DFT results

Ag3SbO3 in I-43m / DFT (r2SCAN) / calculated VBM–CBM gap 0.19 eV
GeSe, 2D sheet / DFT-PBEsol / hole effective mass mh* harmonically averaged over directions 0.119 m_e
2H-Au, +1.6% biaxial strain in the (11-20) plane, other dimensions held / PBE+D3 (remark: without LO-TO splitting) / ω_max(Γ) 132 1/cm
MoTiLi2O6 in R-3 / SevenNet-l3i5 (machine-learned potential) / C44 82.95 GPa / Poisson's ratio νH in the Hill approximation 0.267 / polycrystalline longitudinal elastic wave velocity vl 7.676 km/s / shear sound speed (polycrystalline) 4.330 km/s / Debye temperature ΘD from the average sound velocity 658.3 K
NbCrPbCaO6 in F-43m, on the lattice of SrPbCrNbO6 / DFT-PBE / average distance from each atom to its closest neighbor 2.153 Å / average of the 12 shortest interatomic distances from the Ca site 2.816 Å
ScYSi2O7 in C2, +1.6% biaxial strain in the (100) plane, other dimensions held / HSEsol / calculated Eg^dir 6.598 eV
ordered Sn0.5Ge0.5O in P4/nmm / rev-vdW-DF2 / mean atomic volume 16.1 Å3/atom
In2Ga2SSe3 in P3m1, -3% uniaxial strain along [11-20], other dimensions held / r²SCAN+D4 / calculated Eg^dir 1.075 eV
ZnHgCd2S4 in P3m1, P3m1 order with 30% unlike pairs / GLLB-SC / CBM effective mass 0.14 m_e
RuSbAs in Pmn21, -2% biaxial strain in the (010) plane / PET-OMat-S (machine-learned potential) / mean atomic volume 18.9 Å3/atom
MoW2Ta2 in Fmm2, -1.6% uniaxial strain along [001] / rev-vdW-DF2 / near-Fermi-level density of states (DOS, window half-width ≈ 0.2 eV) 0.558 states/eV per atom / strain energy per atom 3.734 meV atom⁻¹ / uniaxial stress σ (positive in tension) -4.467 GPa
ordered Sc0.5Ga0.5N in P3m1, on the lattice of AlGaN2 / SCAN / calculated Eg^dir 3.598 eV
Sc2Fe3Ga in P63/mmc / PET-OMat-S (machine-learned potential) / formation energy from the elements -0.36 eV/atom
AlWN2 in P3m1 / DFT-PBE / formation energy from the elements -0.36 eV/atom
Zn2MgO3 in I-4m2, +2.4% biaxial strain in the (001) plane / rigid-ion Morse (force field) (remark: without LO-TO splitting) / ω_max(Γ) 632 1/cm
Ta3S4 in C2/m / DFT-PBE / shortest Ta–neighbor distance in the first coordination shell 2.459 Å / maximum first-shell Ta–neighbour separation r_max 2.839 Å
Zr2SrBaO6 in Amm2 / HSE06@PBE / calculated Eg^dir 5.430 eV
Co6TaTi in P4/mmm, +3% uniaxial strain along [100], other dimensions held / DFT-PBE / near-Fermi-level density of states (DOS, window half-width ≈ 0.2 eV) 1.156 states/eV per atom
rock salt AlSb / DFT-PBEsol / formation energy from the elements 0.02 eV/atom [experimental value: AlSb (zincblende, F-43m): formation enthalpy -50.2 kJ/mol, or -0.26 eV/atom (300 K)]
wurtzite GaSb in P63mc, +2.4% uniaxial strain along [11-20], other dimensions held / SevenNet-l3i5 (machine-learned potential) / lowest optical phonon frequency at Γ (imaginary shown as negative) 43.37 1/cm
Co2ReNbP2 in Pmn21 / DFT (LDA) (remark: doubtful: it includes the strain energy of another functional's geometry) / formation energy from the elements -0.74 eV/atom
rock-salt BaSe in Fm-3m, +0.8% biaxial strain in the (001) plane / MACE-MPA-0 (machine-learned potential) / lowest optical phonon frequency at Γ (imaginary shown as negative) 98.72 1/cm
ZrHfCN in R3m / MACE-MPA-0 (machine-learned potential) / formation energy from the elements -1.43 eV/atom
In2GaN3 in P3m1 / DFT (r2SCAN) / mean atomic volume 14.2 Å3/atom
NiPtCo2Fe2 in Amm2, +1% biaxial strain in the (001) plane / EAM (force field) / strain energy per atom 1.138 meV atom⁻¹ / average in-plane stress (tensile positive) 1.597 GPa
Mg2Si in Fm-3m / DFT (r2SCAN) / mean atomic volume 21.2 Å3/atom [experimental value: volume 21.34 Å³/atom (diffraction)]
VHf5C4 in P-3m1 / DFT-PBEsol / mean atomic volume 14.1 Å3/atom
Ni2CoFe in F-43m / DFT-PBE / magnetic moment per atom 1.39 μB/atom
Pt3PdGe2Si2 in Pm, +1.6% uniaxial strain along [001], other dimensions held / DFT (LDA) / near-Fermi-level density of states (DOS, window half-width ≈ 0.2 eV) 0.271 states/eV per atom
InGaO3 in R-3, at 16 GPa / DFT-PBEsol / calculated VBM–CBM gap 2.22 eV [experimental value: InGaO3 (β-Ga2O3 type, C2/m) at ambient pressure: band gap 3.3 eV (approximate)]
Co4Ir2TaW in Amm2 / DFT-PBEsol / formation energy from the elements -0.30 eV/atom
WTiN2 in P-6m2 / DFT (r2SCAN) / mass density 10.79 g/cc / average distance from each atom to its closest neighbor 2.145 Å / unit-cell edge length a 2.878 Å / cell parameter along the c axis 16.72 Å / average of the 6 shortest interatomic distances from the Ti site 2.165 Å